First-principles data

At the EAM (force field) level, Ti4NiCu [P4/mmm] (remark: doubtful: it relaxed to a cell whose proportions differ from the given one's by over 8%) shows a lowest optical phonon frequency at Γ (imaginary shown as negative) of 114.3 cm^-1.
At the HSE level, Ba2VO4 (barium vanadium oxide) [I4/mmm, no. 139] (+1% biaxial strain in the (100) plane) shows a lowest optical phonon frequency at Γ (imaginary shown as negative) of -141.4 cm^-1.
According to SOGGA, Hg4ZnSe2Te3 [Imm2, no. 44] has a lowest optical phonon frequency at Γ (imaginary shown as negative) of 13.80 cm^-1.
According to HSE, CuAl4InO8 [R3m] has a lowest optical phonon frequency at Γ (imaginary shown as negative) of 99.14 cm^-1.
At the HSE level, BaIrH6 (barium iridium hydride) [R-3m, no. 166] shows a lowest optical phonon frequency at Γ (imaginary shown as negative) of -2511 cm^-1.
According to DFT-LDA, SnZnS2 (tin zinc sulfide) [P3m1, no. 156] has a lowest optical phonon frequency at Γ (imaginary shown as negative) of 57.39 cm^-1.
According to r²SCAN, La6AsPSe4 [C2/m, no. 12] has a lowest optical phonon frequency at Γ (imaginary shown as negative) of 77.94 cm^-1.
According to GGA-PBEsol, V2AlC (vanadium aluminium carbide) [R3m, no. 160] has a lowest optical phonon frequency at Γ (imaginary shown as negative) of 186.5 cm^-1, a phonon resistivity ρph perpendicular to c at T = 300 K of 11.97 micro-ohm cm, a c-axis ρe-ph at 300 K of 54.77 micro-ohm cm, an electron-phonon coupling strength λ of 0.265 and a mean free path of electrons at 300 K of 8.132 nm. As measured, V2AlC (P63/mmc) has a resistivity of 80 μΩ cm (polycrystal, 295 K, four-probe) and a resistivity of 26 μΩ cm (295 K).
At the HSE06+D3 level, BS (boron monosulfide) [P-3m1, no. 164] (on the lattice of BSe) shows a lowest optical phonon frequency at Γ (imaginary shown as negative) of 204.5 cm^-1.
At the HSE level, SnAuAgIn intermetallic [I-4m2, no. 119] shows a lowest optical phonon frequency at Γ (imaginary shown as negative) of 43.16 cm^-1.
According to GGA-PBEsol, Sn4CGe3 [Amm2, no. 38] has a lowest optical phonon frequency at Γ (imaginary shown as negative) of 24.17 cm^-1.
At the GGA-PBEsol level, Bi2TaNbO8 [P2] shows a lowest optical phonon frequency at Γ (imaginary shown as negative) of 63.94 cm^-1, an average high-frequency dielectric constant of 6.658 and a direction-averaged n(0) of 2.580.
At the PET-MAD-S 1.6 (machine-learned potential) level, ScAuS2 (scandium gold sulfide) [P3m1, no. 156] shows a lowest optical phonon frequency at Γ (imaginary shown as negative) of -68.08 cm^-1.
At the PET-OMat-S (machine-learned potential) level, Ca3Cd6BiSb2 (calcium cadmium bismuth antimonide) [C2/m, no. 12] shows a lowest optical phonon frequency at Γ (imaginary shown as negative) of 27.19 cm^-1.
According to HSE, dhcp palladium (+1.6% uniaxial strain along [11-20]) has a lowest optical phonon frequency at Γ (imaginary shown as negative) of 32.31 cm^-1.
At the GGA-PBEsol level, KTaO3 (potassium metatantalate) [Pm-3m, no. 221] (+1% uniaxial strain along [111]) shows a lowest optical phonon frequency at Γ (imaginary shown as negative) of 25.47 cm^-1.
According to r²SCAN, Zr4Ti4SiGe3 [I4mm, no. 107] has a lowest optical phonon frequency at Γ (imaginary shown as negative) of 122.6 cm^-1.
At the r²SCAN level, V2MoCr intermetallic [F-43m, no. 216] (+3% biaxial strain in the (001) plane) shows a lowest optical phonon frequency at Γ (imaginary shown as negative) of 223.3 cm^-1.
According to GGA-PBEsol, InGeTe2 [R-3m, no. 166] (+0.5% uniaxial strain along [1-100]) has a lowest optical phonon frequency at Γ (imaginary shown as negative) of 65.58 cm^-1.
At the r²SCAN level, ScAgMo2O8 (scandium silver molybdenum oxide) [I-4m2, no. 119] (at 7.5 GPa) shows a lowest optical phonon frequency at Γ (imaginary shown as negative) of -66.08 cm^-1.
According to rVV10, Sn2As2Te5 [P-3m1] (remark: doubtful) has a lowest optical phonon frequency at Γ (imaginary shown as negative) of -38.92 cm^-1.
According to GGA-PBEsol, BaZnOS (barium zinc oxysulfide) [P3m1, no. 156] has a lowest optical phonon frequency at Γ (imaginary shown as negative) of 79.63 cm^-1, a lattice thermal conductivity at 300 K, averaged over x, y and z of 3.817 W m⁻¹ K⁻¹, a κ_lat ⊥ c at 300 K of 4.023 W m⁻¹ K⁻¹, a κph ∥ c at 300 K of 3.407 W m⁻¹ K⁻¹ and an average lattice thermal conductivity of the isotopically pure crystal at 300 K of 3.842 W m⁻¹ K⁻¹.
At the PET-OMat-S (machine-learned potential) level, HfTi2Au intermetallic [P4/mmm, no. 123] shows a lowest optical phonon frequency at Γ (imaginary shown as negative) of 77.67 cm^-1.
According to HSE, La4Pd2Zn2BC [I4/mmm, no. 139] has a lowest optical phonon frequency at Γ (imaginary shown as negative) of 10.40 cm^-1.
At the r²SCAN level, Cu2CdSiS2Se2 [Fmm2] (at 0.5 GPa) shows a lowest optical phonon frequency at Γ (imaginary shown as negative) of 50.34 cm^-1.
According to GGA-PBEsol, hexagonal zirconium(II) oxide (+0.8% uniaxial strain along [1-100]) has a lowest optical phonon frequency at Γ (imaginary shown as negative) of 189.3 cm^-1.
According to GGA-PBEsol, Mg2Co3Ga intermetallic [R-3m, no. 166] (+2% biaxial strain in the (0001) plane) has a lowest optical phonon frequency at Γ (imaginary shown as negative) of 129.8 cm^-1.
At the HSE level, RbLiMg3O4 (rubidium lithium magnesium oxide) [Cm, no. 8] shows a lowest optical phonon frequency at Γ (imaginary shown as negative) of 99.02 cm^-1.
At the CHGNet 0.3.0 (machine-learned potential) level, Co4AlIn2Ge (cobalt aluminum indium germanide) [Pmmm, no. 47] (+1.5% biaxial strain in the (001) plane) shows a lowest optical phonon frequency at Γ (imaginary shown as negative) of -108.1 cm^-1.
According to r²SCAN, CoPdGe4 (cobalt palladium germanide) [R-3m, no. 166] (-2% biaxial strain in the (0001) plane) has a lowest optical phonon frequency at Γ (imaginary shown as negative) of 61.86 cm^-1.
At the r²SCAN level, Sr2FeO3 (strontium iron oxide) [Immm, no. 71] (remark: doubtful) shows a lowest optical phonon frequency at Γ (imaginary shown as negative) of 111.9 cm^-1.
According to GGA-PBEsol, BaMnAs [P4/nmm] (on the lattice of BaMnP) has a lowest optical phonon frequency at Γ (imaginary shown as negative) of 64.39 cm^-1.